DFT results

LDA predicts that hexagonal WSSe (space group P-6m2, #187) (+4.5% biaxial strain in the (0001) plane, other dimensions held) has a computed band gap of 0.20 eV. When WSSe (P3m1) is measured, the optical gap is 1.9 eV (film, 1 layer, 0 K, photoluminescence). PBE+D3(BJ) predicts that hexagonal NbMo2TaS8 (space group P-6m2, #187) (at 1 GPa) (remark: doubtful) has a density of states within about 0.4 eV of the Fermi level of 0.344 states/eV per atom. PBEsol gives α-gallium sesquioxide (space group R-3c, #167) a formation energy of -1.93 eV per atom. In experiments on Ga2O3 (C2/m), the formation enthalpy is -1080 kJ/mol (298 K). r2SCAN predicts that orthorhombic lanthanum aluminium oxide (space group Imma, #74) has a longest distance from O to its first shell of neighbours of 1.901 Å. PBE predicts that orthorhombic PbCaH4 (space group Pmn21, #31) has a density of 5.282 g/cm³, a mean distance to the nearest neighbour of 2.305 Å, a lattice constant a of 3.653 Å, a lattice constant b of 5.995 Å, a lattice constant c of 7.215 Å and a mean distance from the Pb site to its 9 nearest neighbours of 2.561 Å. HSE06@PBE gives orthorhombic dilithium metasilicate (space group Cmc21, #36) (-1.6% biaxial strain in the (100) plane) a computed smallest direct gap of 7.827 eV. LDA gives monoclinic La2LuAlO6 (space group C2/m, #12) (+1.6% uniaxial strain along [001], other dimensions held) a hole mass (harmonic mean over directions) of 1.310 m_e, an energy relative to the unstrained cell of 3.205 meV/atom and a uniaxial stress, positive in tension of 5.585 GPa. SevenNet-0 (machine-learned potential) predicts that tetragonal Zn3S2Te (space group I-4m2, #119) (-4.5% biaxial strain in the (001) plane) has a volume of 22.3 Å³ per atom. PBEsol predicts that low clinoenstatite magnesium metasilicate (+1.6% biaxial strain in the (010) plane) (remark: doubtful) has a hole mass (harmonic mean over directions) of 5.775 m_e. SevenNet-0 (machine-learned potential) gives monoclinic Mg5CuO6 (space group Cm, #8) a volume of 11.4 Å³ per atom. PBE+D3(BJ) gives VNbSe4 (space group P-6m2) a density of 6.283 g/cm³, a mean distance to the nearest neighbour of 2.541 Å, a lattice constant a of 3.365 Å, a lattice constant c of 12.39 Å and a mean distance from the Se site to its 3 nearest neighbours of 2.541 Å. r2SCAN+D3(BJ) predicts that hexagonal hafnium(III) chloride (space group P63/mcm, #193) (at 0.5 GPa) has a volume of 24.8 Å³ per atom.